When ScB$_5$P$_6$ (Amm2) is calculated with PBE+D3(BJ), the ρ$_{calc}$ is 2.538 g/cm^3, the average nearest-neighbour interatomic distance is 1.901 Å, the a is 6.242 Å, the lattice parameter b is 3.249 Å, the lattice parameter c is 18.38 Å and the average Sc-site bond length (3 nearest neighbors) is 2.327 Å.
When HfTaSSe$_3$ (P3m1) is calculated with PBE+D3(BJ), the ρ$_{calc}$ is 7.980 g/cm^3, the average nearest-neighbour interatomic distance is 2.587 Å, the a is 3.545 Å, the lattice parameter c is 12.02 Å and the average Ta-site bond length (6 nearest neighbors) is 2.559 Å.
When TaPO (P2$_1$/c) is calculated with r²SCAN, the ρ$_{calc}$ is 8.754 g/cm^3, the average nearest-neighbour interatomic distance is 2.155 Å, the a is 5.840 Å, the lattice parameter b is 5.643 Å, the lattice parameter c is 5.303 Å and the lattice angle β of the conventional cell is 98.32 °.
We ran GGA-PBE on Mn$_3$Co$_2$Ni (P4/mmm) and found that its ρ$_{calc}$ is 7.912 g/cm^3, its average nearest-neighbour interatomic distance is 2.488 Å, its a is 2.882 Å, its lattice parameter c is 8.626 Å and its average Mn-site bond length (14 nearest neighbors) is 2.659 Å.
We ran GGA-PBE on HfNbN2 (P-6m2) and found that its ρ$_{calc}$ is 11.10 g/cm^3, its average nearest-neighbour interatomic distance is 2.229 Å, its a is 3.050 Å, its lattice parameter c is 5.560 Å and its average Nb-site bond length (6 nearest neighbors) is 2.215 Å.
We ran DFT-LDA on Fe$_5$Co$_3$Pd$_2$ (P4/mmm) and found that its ρ$_{calc}$ is 9.694 g/cm^3, its average nearest-neighbour interatomic distance is 2.436 Å, its a is 2.663 Å, its lattice parameter c is 16.16 Å and its average Pd-site bond length (14 nearest neighbors) is 2.735 Å.
When ReWS3Se (P3m1) is calculated with PBE+D3(BJ), the ρ$_{calc}$ is 8.540 g/cm^3, the average nearest-neighbour interatomic distance is 2.421 Å, the a is 3.137 Å, the lattice parameter c is 12.44 Å and the average Re-site bond length (6 nearest neighbors) is 2.475 Å.
When MoP (P4/nmm) is calculated with GGA-PBEsol, the ρ$_{calc}$ is 7.778 g/cm^3, the average nearest-neighbour interatomic distance is 2.443 Å, the a is 3.134 Å, the lattice parameter c is 5.516 Å and the min. NN distance for Mo is 2.443 Å. In the lab, MoP (hexagonal, P-6m2) shows a density of 7.34 g/cm³ (298 K).
When CeIr3 (R-3m) is calculated with GGA-PBEsol, the ρ$_{calc}$ is 17.03 g/cm^3, the average nearest-neighbour interatomic distance is 2.732 Å, the a is 5.263 Å, the lattice parameter c is 26.22 Å and the mean distance between the Ce site and its first-shell neighbors is 3.244 Å. In experiments on it, a = 5.294, c = 26.213 Å (rhombohedral PuNi3-type, hexagonal setting, powder X-ray diffraction).
When TiO$_2$ (Fd$\bar{3}$m) (+1.2% biaxial strain in the (001) plane) is calculated with GGA-PBEsol, the ρ$_{calc}$ is 1.818 g/cm^3, the average nearest-neighbour interatomic distance is 1.810 Å, the shortest O–neighbor distance in the first coordination shell is 1.810 Å, the longest O bond length in the first coordination shell is 1.810 Å and the (001) out-of-plane strain is -1.893 %. In experiments on unstrained TiO2 (phase not stated), the density is 4.23 g/cm³ (fully dense).
When fcc Pd is calculated with GGA-PBEsol, the ρ$_{calc}$ is 12.15 g/cm^3, the average nearest-neighbour interatomic distance is 2.740 Å, the a is 3.874 Å and the average Pd-site bond length (12 nearest neighbors) is 2.740 Å. Experiment gives it a density of 12 g/cm³ (cubic, 293 K) and a = 3.89 Å (cubic).
We ran GGA-PBE on ZrNbN$_2$ (R$\bar{3}$m) and found that its ρ$_{calc}$ is 7.716 g/cm^3 and its average nearest-neighbour interatomic distance is 2.246 Å.